DFT results

BEEF-vdW predicts that CdCl2-type nickel chloride has a μ_spin(Ni) of 1.50 Bohr magnetons. In the lab, it shows an ordered moment of 2.11 μB (for Ni). B3LYP predicts that FeBiBa₂S₅ in Pnma (remark: in its own antiferromagnetic order) has a net magnetic moment μ of 0.00 μB per atom. HSEsol gives Ni₃S₂ (nickel subsulfide) in R32 a μ_spin(Ni) of 0.00 Bohr magnetons. LDA gives MoI2 in Cmce a μ_spin(Mo) of 0.00 Bohr magnetons. r2SCAN+rVV10 with independent particles and r2SCAN+rVV10's gap, at long wavelengths predicts that rock-salt RbI in Fm-3m (on the r2SCAN+rVV10 structure) has an optical refractive index of 1.73 and a birefringence of 0.000. Measurements on it find a refractive index of 1.6474 (cubic, at 589 nm, 298 K). HSE06 with spin-orbit coupling gives tetragonal silver gallium sulfide (at the r2SCAN geometry) a calculated direct band gap of 2.24 eV. In the lab, it shows a band gap of 2.7 eV (300 K, thermal gap). r2SCAN+rVV10 with independent particles and HSE06's gap, where absorption reaches 1 per μm gives K2EuSiSe5 in P21/c (on the r2SCAN+rVV10 structure) a calculated optical band gap of 2.01 eV. As measured, it has a band gap of 2.0 eV (monoclinic). revPBE gives β-potassium hexafluoroaluminate in I4/m a ΔHf of -3.05 eV atom⁻¹. When K3AlF6 (I41/a) is measured, the formation enthalpy is -3330 kJ/mol (298 K, thermochemical tables). BLYP predicts that thorianite (thorium dioxide) has a bulk modulus B0 of 176 GPa. Measurements on ThO2 (Fm-3m) find a bulk modulus of 193 GPa (single crystal, 298 K, from ultrasonic single-crystal constants). vdW-DF2 predicts that hexagonal close-packed terbium has an atomic volume of 33.8 A^3/atom. When it is measured, the volume is 32.13 Å³/atom (diffraction). r2SCAN0 gives L21 SnZrNi₂ a Debye characteristic temperature of 357 K. As measured, SnZrNi2 (Fm-3m) has a Debye temperature of 318 K (calorimetric, low-temperature specific heat). vdW-DF2 predicts that InTi₂C in P6₃/mmc has a bulk modulus B0 of 109 GPa. As measured, it has a bulk modulus of 148 GPa (211 MAX phase, hexagonal, powder, 300 K, high-pressure synchrotron XRD in DAC).